Q: What does PBE give for La₂NiO₆Sn (P2₁/c) (under biaxial strain of +1% in the (001) plane)?
A: The lattice constant a is 5.712 Å, the lattice constant b is 5.879 Å, the lattice constant c is 9.775 Å, the density is 6.827 g/cm³, the mean distance to the nearest neighbour is 2.160 Å and the shortest distance from O to its first shell of neighbours is 2.087 Å.

Task: estimate the PBEsol result for CaMg₄Nd (F4̄3m) (remark: not the ground state).
Answer: density of states within about 0.2 eV of the Fermi level 1.620 states/eV per atom, spin polarisation near the Fermi level 51.26 % and largest spin moment on one atom 3.293 μB

Task: estimate the PBE result for IrO₄Ti (Pmmm) (uniaxial strain ε = -1% along [010]).
Answer: theoretical band gap 0.0 eV

Q: What does revPBE give for face-centered cubic gold?
A: The elastic constant C44 is 23.36 GPa, the Poisson's ratio (Hill average) is 0.437, the longitudinal speed of sound in a polycrystal is 2.883 km/s, the transverse speed of sound in a polycrystal is 0.964 km/s and the elastic Debye temperature is 123.9 K.
As measured, Au (Fm-3m) has a C44 of 42 GPa (fcc, 298 K), a Poisson's ratio of 0.44 (293 K), a longitudinal speed of sound of 3.24 km/s (approximate), a transverse speed of sound of 1200 m/s (293 K, hard-drawn) and a Debye temperature of 175 K (from electrical resistivity).

Q: What does LDA give for a 2D sheet of copper difluoride?
A: The electron affinity is 7.4 eV.

Q: What does PBE give for Ni4AgCuSn2 (R-3m) (-1.5% biaxial strain in the (10-10) plane)?
A: The theoretical band gap is 0.0 eV.

Q: What does r2SCAN+D3(BJ)-ATM give for O₈Si₃Zr (P2/m)?
A: The elastic Debye temperature is 962.5 K.

Q: What does PBE+D3(BJ) give for AuCu₃Sn₄ (C2) (under biaxial strain of +0.5% in the (001) plane)?
A: The density of states within about 0.4 eV of the Fermi level is 0.333 states/eV per atom.

Task: estimate the PET-OMat-S (machine-learned potential) result for GeHf5N8 (I-4) (remark: doubtful: the cell is unstable against strain in DFT).
Answer: shear modulus (Hill average) 30.21 GPa, Young's modulus (Hill average) 82.79 GPa, elastic constant C11 135.6 GPa, elastic constant C12 129.0 GPa, elastic constant C13 64.09 GPa and elastic constant C33 173.7 GPa

Task: estimate the PBEsol result for Ba₂FeHgS₄ (P4/mmm).
Answer: net moment 0.4 μB per atom

Task: estimate the HSE06 result for SnGe5Se6 (Pm) (remark: doubtful: the step to a band edge, which was taken from another method's bands, may not hold here).
Answer: theoretical smallest direct gap 0.413 eV

Q: What does HSE06@PBE give for GeHfN₈Si₄ (Pm) (under biaxial strain of +2.4% in the (001) plane)?
A: The theoretical band gap is 4.3 eV.

Q: What does PBE give for Au₃K₃Sb₂ (R3̄m)?
A: The density is 6.295 g/cm³, the mean distance to the nearest neighbour is 3.066 Å, the lattice constant a is 6.319 Å, the lattice constant c is 21.78 Å and the mean distance from the K site to its first shell of neighbours is 3.846 Å.
Measurements on it find a = 6.198, c = 21.52 Å (diffraction).

Task: estimate the PBEsol result for monoclinic rubidium tantalate (+3.6% strain along the [010] axis, no transverse cell relaxation).
Answer: mean distance to the nearest neighbour 2.105 Å, shortest distance from O to its first shell of neighbours 1.824 Å and longest distance from O to its first shell of neighbours 2.098 Å

Q: What does MACE-MPA-0 (machine-learned potential) give for WMoAl10 (P312)?
A: The shear modulus (Hill average) is 79.32 GPa, the Young's modulus (Hill average) is 201.6 GPa, the elastic constant C11 is 243.1 GPa, the elastic constant C12 is 90.66 GPa, the elastic constant C13 is 90.87 GPa and the elastic constant C33 is 290.7 GPa.

Task: estimate the PBEsol result for aluminum orthotantalate (Cmc2₁) (using the ScTaO₄ cell parameters).
Answer: mean distance to the nearest neighbour 1.852 Å and mean distance from the Al site to its 7 nearest neighbours 2.267 Å

Q: What does HSE06 give for a 2D sheet of ordered MgCl₀.₅Br₁.₅?
A: The theoretical band gap is 5.9 eV.

Task: estimate the LDA result for ordered Zn₀.₅Hg₀.₅S₀.₅Te₀.₅ (Pmm2) (shear strain of +1.5% between the [100] and [001] directions).
Answer: theoretical band gap 0.0 eV

Q: What does r2SCAN give for indium trifluoride (R3̄c) (at 10 GPa)?
A: The volume is 12 Å³ per atom.
Experimentally, InF3 (R-3c) at ambient pressure has a volume of 15.19 Å³/atom (diffraction).

Q: What does PET-OMAD-S+D3(BJ) (machine-learned potential) give for AsCd₂RbSe (I4̄m2) (remark: without LO-TO splitting)?
A: The top optical phonon is 216 cm⁻¹.

Q: What does r2SCAN+rVV10 give for F₄SrZn (Cmc2₁)?
A: The mean electron mass is 0.54 electron masses.

Q: What does HSE06@PBE give for FeSi-type ruthenium monosilicide?
A: The theoretical smallest direct gap is 0.487 eV.
In experiments on it, the band gap is 0.26 eV (electrical transport).

Q: What does LDA give for ordered SnZr₀.₅Ti₀.₅O₃ (Pmm2) (remark: doubtful)?
A: The mean electron mass is 1.03 electron masses.

Q: What does LDA give for Fe2CoNi (P2/m)?
A: The density of states within about 0.2 eV of the Fermi level is 1.112 states/eV per atom, the spin polarisation near the Fermi level is -61.23 % and the largest spin moment on one atom is 2.526 μB.